Simulation summary

We ran r2SCAN+rVV10 on C16H13Br2NO (space group No. 11) and found that its cell volume per atom is 10.3 Å³ per atom.
When Sc2MnFe5B2 (space group No. 127) is calculated with r2SCAN, the cell volume per atom is 12.0 Å³ per atom.
We ran r2SCAN+U on Li2PuF6 (space group No. 162) and found that its cell volume per atom is 11.9 Å³ per atom.
We ran r2SCAN on MnCuAu2 (space group No. 139) and found that its cell volume per atom is 15.5 Å³ per atom.
We ran r2SCAN+rVV10 on Y6SnAs2Se3 (space group No. 12) and found that its cell volume per atom is 25.1 Å³ per atom.
When HgHfSe2 (space group No. 160) is calculated with r2SCAN+rVV10, the cell volume per atom is 27.1 Å³ per atom.
We ran r2SCAN+rVV10 on Sr2ZnBi5 (space group I4mm) and found that its cell volume per atom is 31.0 Å³ per atom.
In the lab, KNbSi2O7 (P4bm) shows a volume of 14.13 Å³/atom (diffraction). When rippite (KNbSi2O7) is calculated with r2SCAN, the cell volume per atom is 14.2 Å³ per atom.
We ran r2SCAN on Zr2V3Ni (space group No. 194) and found that its cell volume per atom is 15.9 Å³ per atom.
When C4H12N2O8P2Zn2 (space group No. 2) is calculated with r2SCAN+rVV10, the cell volume per atom is 8.6 Å³ per atom.
When Pd2AgAu8 (space group No. 12) is calculated with r2SCAN, the cell volume per atom is 17.0 Å³ per atom.
We ran r2SCAN+U on LaCu3Cr4O12 (space group Im-3) and found that its cell volume per atom is 9.8 Å³ per atom.
We ran r2SCAN on BiSbO3 (space group No. 15) and found that its cell volume per atom is 17.2 Å³ per atom.
When Cs4RbReO6 (space group No. 12) is calculated with r2SCAN, the cell volume per atom is 21.4 Å³ per atom.
We ran r2SCAN on Y2Ni6Ga (space group No. 12) and found that its cell volume per atom is 14.4 Å³ per atom.
When BaPbF4 (space group No. 123) is calculated with r2SCAN, the cell volume per atom is 18.5 Å³ per atom.
When LaCo3B (space group No. 74) is calculated with r2SCAN, the cell volume per atom is 14.7 Å³ per atom.
When LaAg3Zn2 (space group No. 191) is calculated with r2SCAN, the cell volume per atom is 20.0 Å³ per atom.
We ran r2SCAN+rVV10 on NbMoTe4 (space group No. 6) and found that its cell volume per atom is 26.2 Å³ per atom.
When CuMn3O8 (space group No. 166) is calculated with r2SCAN+U+rVV10, the cell volume per atom is 10.3 Å³ per atom.
We ran r2SCAN on Pt2CuSn (space group P4/mmm) and found that its cell volume per atom is 15.6 Å³ per atom.
When NaPaTiO5 (space group No. 15) is calculated with r2SCAN, the cell volume per atom is 16.4 Å³ per atom.
We ran r2SCAN on TiCo4Ga5 (space group No. 123) and found that its cell volume per atom is 12.4 Å³ per atom.
We ran r2SCAN on Sc2Ni2BiSb (space group No. 6) and found that its cell volume per atom is 19.3 Å³ per atom.
When Hf3Rh2Au3 (space group No. 189) is calculated with r2SCAN, the cell volume per atom is 18.1 Å³ per atom.
When Tl2RuCl2F4 (space group P-1) is calculated with r2SCAN, the cell volume per atom is 22.2 Å³ per atom.
We ran r2SCAN+rVV10 on Ba6As2ON (space group No. 14) and found that its cell volume per atom is 30.1 Å³ per atom.
We ran r2SCAN+U on PbPuF6 (space group R-3m) and found that its cell volume per atom is 24.5 Å³ per atom.
We ran r2SCAN on Y3Pd3Ga (space group C2/m) and found that its cell volume per atom is 21.4 Å³ per atom.
When HfPd5As (space group No. 123) is calculated with r2SCAN, the cell volume per atom is 16.2 Å³ per atom.
When Ti5ZnBi2 (space group No. 140) is calculated with r2SCAN, the cell volume per atom is 18.6 Å³ per atom.
When K(NH3)2Br (space group No. 15) is calculated with r2SCAN+rVV10, the cell volume per atom is 12.5 Å³ per atom.